Computed values

Hg₃Tl₂Se₄ (C2/c, monoclinic) was studied in DFT-LDA, where its lattice constant a equals 11.676 Å, its lattice constant b equals 6.924 Å, its lattice constant c equals 12.837 Å and its cell angle β equals 117.27 degrees.
Within revPBE+D3, body-centered orthorhombic beryllium hydride is found to have a lattice constant a of 3.867 Å, a lattice constant b of 8.584 Å and a lattice constant c of 7.401 Å. Experimentally, it has a = 4.16, b = 9.082, c = 7.707 Å (diffraction, on the paper's own axes).
Within r2SCAN0, In₂BP₃O₁₂ (P6₃/m, hexagonal) is found to have a lattice constant a of 8.182 Å and a lattice constant c of 7.757 Å. In the lab, it shows a = 8.17, c = 7.737 Å (293 K, diffraction).
Within r2SCANh, AlNiY (P6̄2m, hexagonal) is found to have a lattice constant a of 6.960 Å and a lattice constant c of 3.866 Å. As measured, it has a = 7.039 Å (single crystal, single-crystal X-ray diffraction).
Ta₃Ba₄LiO₁₂ (P6₃mc, hexagonal) was studied in revPBE, where its lattice constant a equals 5.883 Å and its lattice constant c equals 19.455 Å. As measured, it has a = 5.802, c = 19.085 Å (8H perovskite).
tetragonal thallium monosulfide (I4/mcm, tetragonal) was studied in HSE06 hybrid DFT, where its lattice constant a equals 7.936 Å and its lattice constant c equals 6.892 Å. In the lab, it shows a = 7.81 Å (B37).
Within HSEsol, δ-molybdenum mononitride (P6₃mc, hexagonal) is found to have a lattice constant a of 5.657 Å and a lattice constant c of 5.576 Å. In experiments on MoN (P63mc), a = 5.725, c = 5.608 Å (hexagonal, superstructure cell with doubled axes).
Within PBE+D3, wurtzite-stannite MgCu₂SiS₄ is found to have a lattice constant a of 7.499 Å, a lattice constant b of 6.358 Å and a lattice constant c of 6.144 Å. When it is measured, a = 7.563, b = 6.448, c = 6.179 Å (293 K, diffraction, on the paper's own axes).
Within HSEsol, cubic gallium antimonide is found to have a lattice constant a of 6.079 Å. Experiment gives it a = 6.1 Å (300 K).
Within BEEF-vdW, antifluorite magnesium germanide is found to have a lattice constant a of 6.438 Å. Experimentally, it has a = 6.378 Å.
NaSmP2S6 (P21/c) was studied in MS2, where its lattice constant a equals 11.812 Å, its lattice constant b equals 7.329 Å, its lattice constant c equals 11.111 Å and its cell angle β equals 112.60 degrees.
InTi₂C MAX phase was studied in PBE0, where its lattice constant a equals 3.114 Å and its lattice constant c equals 14.116 Å. Experimentally, it has a = 3.13, c = 14.06 Å (MAX phase).
A15 IrNb₃ was studied in B3LYP, where its lattice constant a equals 5.190 Å. In experiments on it, a = 5.14 Å (A15).
Within DFT-LDA, beta-AuTi₃ is found to have a lattice constant a of 4.989 Å. In the lab, it shows a = 5.096 Å (A15, X-ray diffraction).
Within r2SCAN meta-GGA, ScCl3 (R-3) is found to have a lattice constant a of 6.426 Å and a lattice constant c of 18.508 Å. When it is measured, a = 6.384, c = 17.78 Å (BiI3 type).
Within PBE+D3, NiGd (Cmcm, orthorhombic) is found to have a lattice constant a of 3.674 Å, a lattice constant b of 10.138 Å and a lattice constant c of 4.207 Å. As measured, NiGd (Cmcm) has a = 3.778, b = 10.334, c = 4.238 Å (295 K, on the paper's own axes).
BiAgP₂Se₆ (R3̄, rhombohedral) was studied in GGA-PBEsol, where its lattice constant a equals 6.605 Å and its lattice constant c equals 39.924 Å. As measured, it has a = 6.644, c = 39.636 Å (powder X-ray diffraction).
Within optB88-vdW, zincblende aluminum arsenide is found to have a lattice constant a of 5.712 Å. Experiment gives AlAs (F-43m) a = 5.66 Å (zincblende, 291 K).
Within optB86b-vdW, GdVO4 (I41/amd) is found to have a lattice constant a of 7.219 Å and a lattice constant c of 6.346 Å. When GdVO4 (I41/amd) is measured, a = 7.18, c = 6.3 Å (ZrSiO4 type).
VAg₂I₃O₁₁ (Pbca, orthorhombic) was studied in GGA-PBE, where its lattice constant a equals 7.198 Å, its lattice constant b equals 35.707 Å and its lattice constant c equals 8.130 Å.
Within RPBE, NaAsS2 (P21/c) (remark: it relaxed far from the starting structure) is found to have a lattice constant a of 6.246 Å, a lattice constant b of 12.157 Å, a lattice constant c of 5.792 Å and a cell angle β of 87.26 degrees.
Within GGA-PBEsol, B1 potassium iodide is found to have a lattice constant a of 7.007 Å. Experimentally, it has a = 7.049 Å (diffraction).
Within r2SCAN+D4, HoMnO3 (P63cm) is found to have a lattice constant a of 6.066 Å and a lattice constant c of 11.394 Å. When it is measured, a = 6.141, c = 11.412 Å (diffraction).
witherite (barium carbonate) was studied in rev-vdW-DF2, where its lattice constant a equals 6.350 Å, its lattice constant b equals 5.338 Å and its lattice constant c equals 8.923 Å. Measurements on it find a = 6.428, b = 5.313, c = 8.896 Å (diffraction, on the paper's own axes).